{"formula": "orthorhombic magnesium tetraboride (MgB4)", "sg": "Pnma", "xc": "r2SCAN", "cell parameter along the b axis [Å]": 4.383, "lattice parameter c [Å]": 7.401, "measured": "a = 5.464, b = 4.428, c = 7.472 Å (diffraction, on the paper's own axes)"}
{"formula": "NbMn2 Laves phase", "xc": "PBE0", "remark": "in its own antiferromagnetic order", "magnetic moment per atom [μB per atom]": 0.00}